compound & space group & method & result & experiment \\
\hline
LaNbO4 & Cmc21 & r2SCAN & r2SCAN band gap before spin-orbit correction 3.43 eV & LaNbO4 (monoclinic fergusonite, C2/c): band gap = 4.35 eV (powder, UV-vis diffuse reflectance) \\
Tl2Ag2ZrSe4 & C2/m & HSE06 & calculated E$_g$ 0.9 eV & - \\